MACE-MPA-0 (machine-learned potential) run on V3Al (P4/mmm), -2.4% biaxial strain in the (100) plane, other dimensions held finished: lowest zone-centre optic mode frequency (negative when imaginary) = 155.8 cm^-1
GGA-PBEsol run on B1 MgSe, at 4.5 GPa (remark: without LO-TO splitting) finished: highest Γ-point phonon frequency = 225 cm^-1
MACE-MPA-0 (machine-learned potential) run on IrC2 (Immm), on the lattice of IrB2 (remark: doubtful: it relaxed to a cell whose proportions differ from the given one's by over 8%) finished: max. Γ phonon freq. (computed cell) = 1215 cm^-1
GFN1-xTB (tight binding) run on Ge2SiC (P-4m2) finished: electronic DOS in a window of about ±0.2 eV centered on the Fermi energy = 0.095 states/eV per atom
GGA-PBEsol run on K3Au3H4F2 (Cm) finished: cell volume per atom = 21.0 Å3/atom
DFT-LDA run on Ta2Nb3VC6 (P3m1) finished: electronic DOS in a window of about ±0.4 eV centered on the Fermi energy = 0.384 states/eV per atom
GGA-PBEsol run on TiCoCuIn (F-43m) finished: elastic modulus C44 = 56.66 GPa, Poisson's ratio (Voigt–Reuss–Hill average) = 0.376, longitudinal sound velocity vl (polycrystalline) = 5.061 km s⁻¹, shear sound speed (polycrystalline) = 2.256 km s⁻¹, Debye temperature from elastic constants = 314.4 K
GGA-PBEsol run on WNbMoAl (P4mm) finished: lowest zone-centre optic mode frequency (negative when imaginary) = 127.0 cm^-1, phonon-limited basal-plane resistivity at 300 K = 64.59 micro-ohm cm, phonon contribution to the c-axis resistivity at 300 K = 66.00 micro-ohm cm, electron-phonon coupling constant λ = 1.172, electron mean free path (EMFP) at 300 K = 1.710 nm
RS-DDH+SOC run on ordered Mg0.2Zn0.8Se0.6Te0.4 (R3m), -2% biaxial strain in the (0001) plane finished: calculated Eg = 1.26 eV
PET-MAD-S 1.6 (machine-learned potential) run on BiNbO4 (I41/a) finished: lowest zone-centre optic mode frequency (negative when imaginary) = 65.80 cm^-1
GGA-PBEsol run on ZnCN2 (R-3m), -2.4% biaxial strain in the (11-20) plane finished: cell volume per atom = 10.3 Å3/atom; vs expt.: unstrained ZnCN2 (I-42d): volume 13.16 Å³/atom (293 K, diffraction)
HSE run on In2Te (Cmcm), -2% biaxial strain in the (100) plane finished: cell volume per atom = 30.3 Å3/atom
PET-OMat-S (machine-learned potential) run on SrLaNi4 (F-43m) finished: bulk modulus B0 = 87 GPa
HSEsol run on Co4NbV3 (I4/mmm) finished: cell volume per atom = 11.6 Å3/atom
PBEsol+D3(BJ) run on CsNa2BN2 (I4/mmm) finished: bulk modulus B0 = 52 GPa
DFT-LDA run on La2RhNiB2N2 (P-4m2) finished: electronic DOS in a window of about ±0.2 eV centered on the Fermi energy = 0.277 states/eV per atom
r²SCAN+D3(BJ)-ATM run on SrLaAg2Ga2 (P-3m1), +2.4% uniaxial strain along [11-20], other dimensions held finished: electronic DOS in a window of about ±0.2 eV centered on the Fermi energy = 0.834 states/eV per atom, strain energy = 3.527 meV/atom, applied uniaxial stress (σ > 0 for tension) = 1.982 GPa
r²SCAN run on thiogallate-type CdAl2Se4, on the lattice of MgAl2Se4 finished: lowest zone-centre optic mode frequency (negative when imaginary) = 67.14 cm^-1, mean high-frequency relative permittivity = 5.584, directionally averaged long-wavelength refractive index = 2.363, Δn (ne − no) = -0.020
GGA-PBEsol run on Li5PO (P4/mmm) finished: electron effective mass m* = 0.47 m0
HISS run on ordered Mg0.5Hg0.5Se (Pmn21) (remark: without LO-TO splitting) finished: highest Γ-point phonon frequency = 268 cm^-1
GGA-PBEsol run on L12 TiPd3 (Pm-3m) (remark: doubtful: the average over energy may be far from the value at the Fermi level itself, and can even change the other way) finished: electronic DOS in a window of about ±0.2 eV centered on the Fermi energy = 0.557 states/eV per atom
r²SCAN run on BaAgP (P63/mmc) finished: elastic modulus C33 = 81.81 GPa, elastic modulus C44 = 31.97 GPa, Poisson's ratio (Voigt–Reuss–Hill average) = 0.237, longitudinal sound velocity vl (polycrystalline) = 4.218 km s⁻¹, shear sound speed (polycrystalline) = 2.476 km s⁻¹, Debye temperature from elastic constants = 275.4 K
N12 run on NiAlGe (F-43m), at 4 GPa finished: cell volume per atom = 13.9 Å3/atom
LDA (VWN) run on RuRh4Ga5 (P4/mmm) finished: electronic DOS in a window of about ±0.2 eV centered on the Fermi energy = 0.267 states/eV per atom